{"formula": "Lu4B2O9", "sg": "P1", "xc": "DFT-HSE06", "calculated direct band gap [eV]": 6.20, "ρ_calc [g/cm^3]": 7.92, "decomposition energy ΔEd (compound minus competing phases) [meV atom⁻¹]": 54}
{"formula": "AgRhP2Se6", "sg": "P-31c", "xc": "r²SCAN+rVV10", "V/N [A^3/atom]": 23}
{"formula": "iron(III) molybdate (Fe2Mo3O12)", "sg": "R32", "xc": "r²SCAN+U", "largest local moment [Bohr magnetons]": 4.02, "μ_0M_s [T]": 0.00, "min(E_non-FM) − EFM [meV per magnetic atom]": -10, "observed": "Fe2Mo3O12 (P21/c): ordered moment = 4.34 μB (for Fe, neutron diffraction)"}
{"formula": "cubic K2SiF6", "sg": "Fm-3m", "xc": "G0W0 from r²SCAN", "minimum direct G0W0 band gap (r2SCAN starting point) [eV]": 12.97, "difference between the direct and fundamental band gaps (G0W0 from r2SCAN) [eV]": 0.00, "observed": "optical gap = 9.6 eV (powder, 7.3 K, exciton peak in synchrotron VUV luminescence excitation spectrum)"}
{"formula": "LaMoO3", "sg": "Pnma", "case": "element: Mo", "xc": "PBEsol+U+V", "average Hubbard interaction ⟨U⟩ by the linear-response (LR) method [eV]": 4.52, "mean linear-response V (metal–ligand) [eV]": 0.84, "d-projected weight at the valence-band maximum (VBM) within PBEsol+U+V [%]": 51}
{"formula": "YRh3In2", "sg": "P-3m1", "case": "non-spin-polarized", "xc": "DFT-r2SCAN", "E_form [eV/atom]": -0.7}
{"formula": "KCuFeF6", "sg": "Cc", "xc": "DFT-HSE06", "net magnetic moment μ [μB/atom]": 0.0}
{"formula": "K3Fe4Cl12", "sg": "P1", "xc": "r²SCAN+U+rVV10", "V/N [A^3/atom]": 24}
{"formula": "FeGaCl3", "sg": "P-1", "xc": "r²SCAN+U+rVV10", "largest local moment [Bohr magnetons]": 3.56, "μ_0M_s [T]": 0.00, "min(E_non-FM) − EFM [meV per magnetic atom]": -49.6}
{"formula": "NaBrF6", "sg": "R-3", "xc": "DFT-r2SCAN", "ρ_calc [g/cm^3]": 3.10, "cohesive energy Ec [eV/atom]": 2.46}
{"formula": "low-temperature phase manganese bismuthide", "sg": "P6_3/mmc", "case": "transition: Curie", "xc": "r²SCAN linear response", "θCW (linear response) [K]": 756, "magnon bandwidth from linear-response theory [meV]": 171}
{"formula": "Lu2GeMoO8", "sg": "I-4", "xc": "DFT-HSE06", "calculated bandgap [eV]": 3.8}
{"formula": "SrGeN2", "sg": "C2/c", "xc": "DFT-r2SCAN", "V/N [A^3/atom]": 16}
{"formula": "CuSe2Br", "sg": "P21/c", "xc": "a fit to the RPA's screening (on r²SCAN's bands)", "screening wave vector [Å⁻¹]": 1.19}
{"formula": "Ba3W2O9", "sg": "R-3c", "xc": "DFT-r2SCAN", "K0 [GPa]": 77}
{"formula": "La(CN2)F", "sg": "Cmcm", "xc": "r²SCAN+rVV10", "ρ_calc [g/cm^3]": 5.01, "decomposition energy ΔEd (compound minus competing phases) [meV atom⁻¹]": -30, "cohesive energy Ec [eV/atom]": 6.43}